Compound; Space group; System; Theory; Result; expt.
Ge3C; P3m1; [1-100]–[0001] shear strain: +3%; GFN1-xTB (tight binding); "density of states within about 0.2 eV of the Fermi level 0.113 states/eV per atom; energy relative to the unstrained cell 1.919 meV/atom; shear stress 1.099 GPa"; -
ordered In0.75Ga0.25Se0.75S0.25; P3m1; -; DFT-r2SCAN; calculated band gap 0.81 eV; -
PbCdH4; P4/mmm; -; DFT-PBE; formation energy 0.49 eV per atom; -
YAl3O6; R3; -; DFT (LDA); bulk modulus 210 GPa; -
PbSi2Ge3; P3m1; -; DFT-PBEsol; density of states within about 0.2 eV of the Fermi level 0.149 states/eV per atom; -
Si3As4; P31c; under biaxial strain of -1.2% in the (0001) plane; PBE+D3; calculated smallest direct gap 0.332 eV; -
Zn3As2S2Cl8; C2/m; at 1 GPa; DFT-PBEsol; volume 21.7 Å³ per atom; -
ordered CdSe0.5Te0.5; R3m; under biaxial strain of -1.5% in the (0001) plane; DFT-PBEsol; "energy relative to the unstrained cell 3.732 meV/atom; mean in-plane stress, positive in tension -1.182 GPa"; -
HfTaO4; P4/mmm; -; DFT-PBEsol; lowest optical phonon at the zone centre (negative if imaginary) -103.8 cm⁻¹; -
PtPd2NiSi4; Pm; -; DFT-PBE; volume 14.5 Å³ per atom; -
rock-salt EuS; Fm-3m; -0.8% uniaxial strain along [111]; PET-OMat-S (machine-learned potential); volume 25.2 Å³ per atom; unstrained EuS (Fm-3m): volume = 26.58 Å³/atom (diffraction)
spinel cadmium chromium selenide; Fd-3m; -; DFT-PBE; formation energy -0.56 eV per atom; -
Sr2HfGeO6; Fm-3m; -; DFT-PBE; volume 12.7 Å³ per atom; -
NaLiTaVO6; R3; under biaxial strain of +2.4% in the (11-20) plane; DFT (LDA); "lattice constant c 13.68 Å; density 5.628 g/cm³; mean distance to the nearest neighbour 1.875 Å; shortest distance from V to its first shell of neighbours 1.723 Å; longest distance from V to its first shell of neighbours 1.762 Å; strain normal to the (11-20) plane -1.663 %"; -
Ti5SiN8; F-43m; under biaxial strain of +1% in the (001) plane; DFT-PBE; electron effective mass 0.26 electron masses; -
TaTi3Si3Ge; Pm; -; PET-MAD-S 1.6 (machine-learned potential); formation energy -0.44 eV per atom; -